Comparing methods with experiment: band gap

### Cr3Si-type Nb3Pt
| source | value | notes |
|---|---|---|
| expt. | 0 eV | A15, a metal, no gap |
| HSE06 | 0.00 eV | calculated |
| PBEsol | 0.00 eV | calculated |
| r2SCAN | 0.00 eV | calculated |

### Mo3P (I-42m)
| source | value | notes |
|---|---|---|
| expt. | 0 eV | a metal, no gap |
| HSE06 | 0.00 eV | calculated |
| r2SCAN | 0.00 eV | calculated |
| PBEsol | 0.00 eV | calculated |

### CsCl-type LaAg (Pm-3m)
| source | value | notes |
|---|---|---|
| expt. | 0 eV | a metal, no gap |
| PBE | 0.00 eV | calculated |
| HSE06 | 0.00 eV | calculated |
| r2SCAN | 0.00 eV | calculated |

### SmSF (P4/nmm)
| source | value | notes |
|---|---|---|
| expt. | 2.53 eV | optical absorption edge |
| r2SCAN | 0.00 eV | calculated |
| PBEsol+SOC | 0.00 eV | calculated |
| PBEsol | 0.00 eV | calculated |